Q: What does WC give for magnesium monoxide (MgO) (Pm$\bar{3}$m) (4 GPa)?
A: The calculated minimum direct band gap is 3.702 eV.
Experiment gives MgO (rocksalt, Fm-3m) at ambient pressure a band gap of 7.77 eV (300 K).

Task: estimate the HSE06 result for famatinite-type In$_{3}$GaAs$_{4}$ (+3% [001] uniaxial strain).
Answer: calculated minimum direct band gap 0.406 eV
Experimentally, unstrained In0.75Ga0.25As (alloy, F-43m) has a band gap of 0.57 eV (12 K, band-to-band photoluminescence peak).

Q: What does LDA give for Li2O (Pnma)?
A: The calculated minimum direct band gap is 6.258 eV.

Task: estimate the LDA result for SnGe$_{2}$SiO$_{8}$ (Cmmm) (+1.6% [010] uniaxial strain).
Answer: calculated minimum direct band gap 1.750 eV

Task: estimate the HSEsol result for SrPb$_{2}$N$_{2}$ (P$\bar{3}$m1).
Answer: calculated minimum direct band gap 1.111 eV

Q: What does HSE06 give for Pb$_{5}$SnSe$_{6}$ (P$\bar{3}$m1)?
A: The calculated minimum direct band gap is 0.559 eV.

Task: estimate the LC-ωPBE result for CaTiCl$_{6}$ (R$\bar{3}$).
Answer: calculated minimum direct band gap 8.552 eV and median ħω of optical transitions 14.81 eV

Q: What does HSE06 give for KCdCl$_{2}$Br (P4/mmm)?
A: The calculated minimum direct band gap is 3.343 eV, the isotropic shear modulus μ (Hill approximation) is 12.92 GPa, the modulus of elasticity (Hill average) is 34.04 GPa, the C$_{11}$ is 58.78 GPa, the C$_{12}$ is 19.35 GPa and the C$_{13}$ is 17.81 GPa.

Task: estimate the TPSS result for Sc$_{4}$C$_{3}$ (I$\bar{4}$3d) (-2.4% equibiaxial strain in (110)).
Answer: calculated minimum direct band gap 0.287 eV

Q: What does HSE06 give for Tl$_{2}$PdF$_{3}$Br (Amm2)?
A: The calculated minimum direct band gap is 2.839 eV.

Q: What does HSE06 give for CsGeN (P4/nmm)?
A: The calculated minimum direct band gap is 3.588 eV and the hole effective mass m$_{h}$* harmonically averaged over directions is 2.377 m₀.

Task: estimate the HSE06+D3(BJ) result for Sn$_{3}$ZrS$_{4}$Se$_{4}$ (P2/m).
Answer: calculated minimum direct band gap 1.419 eV

Q: What does HSE06 give for Cd$_{3}$HgSe$_{4}$ (Pmm2)?
A: The calculated minimum direct band gap is 1.090 eV and the hole effective mass m$_{h}$* harmonically averaged over directions is 0.211 m₀.

Q: What does BEEF-vdW give for CCl$_{3}$F$_{3}$Si (C2/m) (6 GPa)?
A: The calculated minimum direct band gap is 6.182 eV.

Task: estimate the PBEsol result for PbMgSe$_{2}$ (C2/m).
Answer: calculated minimum direct band gap 1.358 eV

Task: estimate the sX-LDA result for MgCdSn$_{2}$O$_{4}$ (Pmm2).
Answer: calculated minimum direct band gap 0.542 eV and median ħω of optical transitions 2.937 eV